Simulation summary

BeSiB2P4 in I-4, No. 82 by DFT (PBE) => average volume per atom 14 Å³/atom
CaRhIn in Pnma by DFT (PBE) => average volume per atom 22 Å³/atom
Nb2AgSe4 in P3m1, No. 156 by vdW-DF-cx => average volume per atom 21 Å³/atom
Ni3Th2S2 in P21/c, No. 14 by DFT (r2SCAN) => average volume per atom 19 Å³/atom
TlBSe3 in Cc, No. 9 by HSEsol => average volume per atom 24 Å³/atom [observed: volume = 24.00 Å³/atom (diffraction)]
H6O10SrS2 in P-3, No. 147 by r2SCAN+rVV10 => average volume per atom 10 Å³/atom
Mn2Ta2O9 in C2/m by r2SCAN+U => average volume per atom 11 Å³/atom
LuCuS2 in P3m1 by DFT (r2SCAN) => average volume per atom 19 Å³/atom [observed: LuCuS2 (Pnma): volume = 20.06 Å³/atom (diffraction)]
Al2TlAsO6 in P312, No. 149 by DFT (r2SCAN) => average volume per atom 14 Å³/atom
Pt4B in Pmma, No. 51 by DFT (r2SCAN) => average volume per atom 14 Å³/atom
HfBaN2 in P4/nmm, No. 129 by DFT (r2SCAN) => average volume per atom 18 Å³/atom
YNbN2I2 in P21/m by r2SCAN+D4 => average volume per atom 25 Å³/atom
Mn3Ru3Si2P in P-62m by DFT (r2SCAN) => average volume per atom 13 Å³/atom
Ti3O4F3 in Pmmm, No. 47 by r2SCAN+rVV10 => average volume per atom 12 Å³/atom
Hf3Rh3BiSb2 in P3m1 by r2SCAN+D4 => average volume per atom 21 Å³/atom
CrLiS2 in P-3m1, No. 164 by DFT (PBEsol) => average volume per atom 15 Å³/atom [observed: volume = 15.57 Å³/atom (diffraction)]
VCa2O4 in Cmce, No. 64 by DFT (r2SCAN) => average volume per atom 12 Å³/atom
MgTl4I6 in Im-3m, No. 229 by r2SCAN+rVV10 => average volume per atom 43 Å³/atom
BiC6F3 in P1, no spin by r2SCAN+rVV10 => average volume per atom 11 Å³/atom
Nb4Cs3Se12 in Cm, No. 8 by r2SCAN+rVV10 => average volume per atom 31 Å³/atom
PaOBr3 in C2/m, No. 12 by r2SCAN+rVV10 => average volume per atom 29 Å³/atom [observed: volume = 27.98 Å³/atom (diffraction)]
RbAuBr6 in F-43m by r2SCAN+rVV10 => average volume per atom 34 Å³/atom
W9O25Cl4 in Amm2, No. 38 by DFT (r2SCAN) => average volume per atom 16 Å³/atom
CdAu2Sc in Fm-3m, No. 225 by DFT (r2SCAN) => average volume per atom 19 Å³/atom